Simulation summary

r²SCAN+rVV10 gives the Si_In defect (site 2 of 2) in In₂Ga₄BP₇ (Cm, monoclinic) (1 of 4 replaced) a theoretical largest gap near E_F of 1.040 eV and a theoretical gap between the highest occupied and lowest unoccupied levels of 0.000 eV.
HISS+SOC gives Sr₂GaTaO₆ (Fm3̄m, cubic) a theoretical largest gap near E_F of 6.314 eV and a theoretical gap between the highest occupied and lowest unoccupied levels of 6.314 eV.
DD-r²SCANH predicts that Rb₄SSe (R3̄m, rhombohedral) has a theoretical largest gap near E_F of 4.040 eV and a theoretical gap between the highest occupied and lowest unoccupied levels of 4.040 eV.
evGW@r²SCAN predicts that the H_O defect (site 3 of 4) in Zn₃Ta₂O₈ (C2/c, monoclinic) (1 of 16 replaced) has a theoretical largest gap near E_F of 3.721 eV and a theoretical gap between the highest occupied and lowest unoccupied levels of 2.116 eV. Experimentally, undoped Zn3Ta2O8 (C2/c) has a band gap of 4.5 eV (powder, UV-Vis diffuse reflectance).
r²SCANh predicts that GaS (R-3m) has a theoretical largest gap near E_F of 2.499 eV and a theoretical gap between the highest occupied and lowest unoccupied levels of 2.499 eV. Experiment gives GaS (3-layer polytype, R-3m) a band gap of 2.55 eV (film, room-temperature photoluminescence).
evGW0@r²SCAN gives Rb₂LiInF₆ (Fm3̄m, cubic) a theoretical largest gap near E_F of 10.13 eV and a theoretical gap between the highest occupied and lowest unoccupied levels of 10.13 eV.
r²SCANh gives the neutral V_S defect (site 1 of 4) in Cd₃Hg₃S₄Se₂ (P3m1, trigonal) (periodic cell with 36 atoms) (remark: doubtful) a theoretical largest gap near E_F of 1.024 eV.
DD-RSH-CAM predicts that Al substituting for B in Ba4B2N4O (Cmce) (1 in 8) has a theoretical largest gap near E_F of 4.120 eV and a theoretical gap between the highest occupied and lowest unoccupied levels of 4.120 eV.
DFT-LDA predicts that alpha-RbN₃ has a theoretical largest gap near E_F of 4.090 eV and a theoretical gap between the highest occupied and lowest unoccupied levels of 4.090 eV.
HSE predicts that Rb4Sn2Te9I (Cm) (middle pair) has a theoretical largest gap near E_F of 0.801 eV and a theoretical gap between the highest occupied and lowest unoccupied levels of 0.801 eV.
DD-r²SCANH gives Te substituting for Se (site 1 of 3) in monoclinic As2Se3 (P21/c) (1 in 24) a theoretical largest gap near E_F of 1.902 eV and a theoretical gap between the highest occupied and lowest unoccupied levels of 1.902 eV. Experimentally, undoped As2Se3 (monoclinic, P21/c) has an optical gap of 2.0 eV (single crystal, 10 K, direct-transition fit to absorption edge).
r²SCAN gives a neutral Te-on-Se antisite in a sheet of Sb2SeTe2 (20-atom cell) a theoretical largest gap near E_F of 0.820 eV and a theoretical gap between the highest occupied and lowest unoccupied levels of 0.820 eV.